First-principles data

As measured, unstrained C9H9ClN2O2 (P-1) has a volume of 10.20 Å³/atom (298 K, diffraction). r²SCAN+D3(BJ) predicts that triclinic C₉H₉ClN₂O₂ [P1̄, triclinic] (+1.6% biaxial strain in the (001) plane) has a cell volume per atom of 9.8 Å³ per atom.